Calculated properties

| formula | space group | system | functional | mean atomic volume [Å^3/atom] | measured |
|---|---|---|---|---|---|
| MgCd7S4Se4 | P3m1 | - | PBEsol | 26 | - |
| In<sub>2</sub>SrAs<sub>2</sub> | #166 | - | SevenNet-l3i5 (machine-learned potential) | 30 | - |
| RhIrMoCo | #47 | - | PET-OMat-S (machine-learned potential) | 14 | - |
| Hf<sub>7</sub>SiC<sub>2</sub>N<sub>2</sub> | #25 | - | r2SCAN | 16 | - |
| gallium selenide (GaSe) | #225 | - | r2SCAN-L | 21 | GaSe (P63/mmc): volume 24.13 Å³/atom (diffraction) |
| RbRuF6 | R-3m | - | PBEsol | 16 | - |
| ordered ZnSnS<sub>0.5</sub>Se<sub>0.5</sub>Te | #160 | - | PBEsol | 24 | - |
| Al<sub>3</sub>Ru<sub>2</sub> | #139 | -0.5% equibiaxial strain in (001) | PBEsol | 13 | - |